{"compound": "C8H9NSe", "space_group": "P-1", "system": "+1.5% biaxial strain in the (001) plane", "method": "HSEsol", "calculated band gap [eV]": 2.82}
{"compound": "Cd3Mg2Se4Te", "space_group": "Imm2", "method": "GW (G0W0@HSE06)", "calculated band gap [eV]": 2.13}
{"compound": "IrNiCu3Al5", "space_group": "Cm, No. 8", "system": "sheared by +1.5% between the [100] and [010] axes", "method": "DFT-PBEsol", "calculated band gap [eV]": 0.00}
{"compound": "Pd4Mg3Al", "space_group": "P4/mmm, No. 123", "system": "P4/mmm ordering, 50% unlike pairs", "method": "DFT (r2SCAN)", "calculated band gap [eV]": 0.00}
{"compound": "ordered Hf0.5Ti0.5CrN", "space_group": "Pm, No. 6", "system": "sheared by +2.25% between the [100] and [010] axes", "method": "hybrid DFT (HSE06)", "remark": "doubtful", "calculated band gap [eV]": 0.00}
{"compound": "ordered Hg0.25Zn0.75Se0.5Te0.5", "space_group": "R3m, No. 160", "method": "hybrid DFT (HSE06)", "calculated band gap [eV]": 0.46}
{"compound": "Li2Ta2SeO3", "space_group": "P3m1, No. 156", "method": "hybrid DFT (HSE06)", "calculated band gap [eV]": 1.90}
{"compound": "orthorhombic ZnSnN2", "space_group": "Pna21", "method": "HSE06@PBE", "calculated band gap [eV]": 1.33}
{"compound": "AuAg4", "space_group": "Immm, No. 71", "method": "HSE12", "calculated band gap [eV]": 0.00}
{"compound": "ordered Zr0.5Ti0.5Pd", "space_group": "P4/mmm, No. 123", "system": "biaxially strained by -1.5% in the (001) plane", "method": "DFT-PBEsol", "calculated band gap [eV]": 0.00}
{"compound": "PdAl2F5", "space_group": "P4/mmm", "method": "DFT-PBEsol", "calculated band gap [eV]": 0.00}
{"compound": "CaIn2Te4", "space_group": "I422, No. 97", "system": "biaxially strained by -1.5% in the (001) plane", "method": "TASK", "calculated band gap [eV]": 1.38}
{"compound": "Pd5CoCu4Bi2", "space_group": "Cm, No. 8", "method": "DFT-PBEsol", "calculated band gap [eV]": 0.00}
{"compound": "Hf2Ir2Co2InZn", "space_group": "P-4m2, No. 115", "method": "DFT (r2SCAN)", "calculated band gap [eV]": 0.00}
{"compound": "MnHgTe2", "space_group": "R-3m, No. 166", "system": "↑↑↓↓ spin order", "method": "hybrid DFT (HSE06)", "calculated band gap [eV]": 0.00}
{"compound": "KGeO", "space_group": "I4/mmm, No. 139", "system": "in the unit cell of RbGeO", "method": "hybrid DFT (HSE06)", "calculated band gap [eV]": 0.00}
{"compound": "ScSiO", "space_group": "R-3m", "method": "GW (G0W0@r2SCAN)", "calculated band gap [eV]": 1.04}
{"compound": "GaNbO4 (gallium niobate)", "space_group": "P1, No. 1", "system": "P1 ordering, 65% unlike pairs", "method": "hybrid DFT (HSE06)", "calculated band gap [eV]": 4.06}
{"compound": "gamma-Cu3Sn", "method": "HSEsol", "calculated band gap [eV]": 0.00, "measured": "Cu3Sn (Cmcm): band gap 0 eV (metallic, no gap)"}
{"compound": "Ag2AuCu5", "space_group": "Amm2, No. 38", "system": "under 10 GPa", "method": "DFT (r2SCAN)", "calculated band gap [eV]": 0.00}
{"compound": "Mo2VReTe8", "space_group": "Imm2, No. 44", "system": "biaxially strained by +1% in the (010) plane", "method": "GW (G0W0@r2SCAN)", "calculated band gap [eV]": 0.71}
{"compound": "Y2ScAlO6", "space_group": "R-3", "method": "mBJ", "calculated band gap [eV]": 5.69}
{"compound": "NbW3S5Te3", "space_group": "P3m1", "method": "LDA+SOC", "calculated band gap [eV]": 0.00}
{"compound": "Sr2PdH4", "space_group": "I4/mmm, No. 139", "system": "in the unit cell of Ca2PdH4", "method": "DFT (r2SCAN)", "calculated band gap [eV]": 1.24}